{"formula": "GeSi5N8", "sg": "Pm", "case": "+2% strain applied along the [010] axis", "xc": "DFT-PBEsol", "cell volume per atom [A^3/atom]": 10.9}
{"formula": "VCrB7C", "sg": "Pm", "case": "+1.5% biaxial strain parallel to (001)", "xc": "DFT-PBEsol", "cell volume per atom [A^3/atom]": 7.5}
{"formula": "Hf2ZrTiSi4", "sg": "Pm", "xc": "PET-MAD-S 1.6 (machine-learned potential)", "cell volume per atom [A^3/atom]": 16.6}
{"formula": "HfZr3O8", "sg": "P-4m2", "case": "-1% uniaxial strain along [001]", "xc": "DFT-PBE", "cell volume per atom [A^3/atom]": 11.4}
{"formula": "CoTa2", "sg": "Fm-3m", "xc": "SevenNet-0 (machine-learned potential)", "cell volume per atom [A^3/atom]": 17.2, "lab value": "CoTa2 (I4/mcm): volume 15.49 Å³/atom (diffraction)"}
{"formula": "BaCdBiF", "sg": "P4/nmm", "xc": "DFT-PBEsol", "cell volume per atom [A^3/atom]": 26.0}
{"formula": "Zn4Te3S", "sg": "Cm", "xc": "CHGNet 0.3.0 (machine-learned potential)", "cell volume per atom [A^3/atom]": 27.5}
{"formula": "HfNiGe2Si2", "sg": "C2", "xc": "DFT-r2SCAN", "cell volume per atom [A^3/atom]": 15.5}
{"formula": "KNaI2", "sg": "R-3m", "case": "+1.5% biaxial strain parallel to (0001)", "xc": "RPBE", "cell volume per atom [A^3/atom]": 44.9}
{"formula": "SnGeO4", "sg": "I-4m2", "case": "-1.2% uniaxial strain along [001]", "xc": "DFT-r2SCAN", "cell volume per atom [A^3/atom]": 12.0}
{"formula": "boron nitride", "sg": "P-6m2", "case": "-0.8% biaxial strain parallel to (0001)", "xc": "r2SCAN+rVV10", "cell volume per atom [A^3/atom]": 8.6, "lab value": "unstrained BN (F-43m): volume 5.91 Å³/atom (diffraction)"}
{"formula": "rock-salt ZnO", "sg": "Fm-3m", "case": "+0.5% biaxial strain in the (001) plane", "xc": "DFT-PBE", "cell volume per atom [A^3/atom]": 10.1, "lab value": "unstrained ZnO (P63mc): volume 11.90 Å³/atom (298 K, diffraction)"}
{"formula": "CaCo2O4", "sg": "Pnma", "xc": "PBE+U", "cell volume per atom [A^3/atom]": 9.6}
{"formula": "magnesium metagermanate", "sg": "Cm", "xc": "DFT-PBE", "cell volume per atom [A^3/atom]": 11.2, "lab value": "MgGeO3 (C2/c): volume 10.88 Å³/atom (293 K, diffraction)"}
{"formula": "RuCo3Si4", "sg": "R3", "xc": "DFT-PBE", "cell volume per atom [A^3/atom]": 11.6}
{"formula": "ZrTiS4", "sg": "P-4m2", "case": "at p = 16 GPa", "xc": "GFN1-xTB (tight binding)", "remark": "doubtful: the cell isn't fully relaxed", "cell volume per atom [A^3/atom]": 16.1}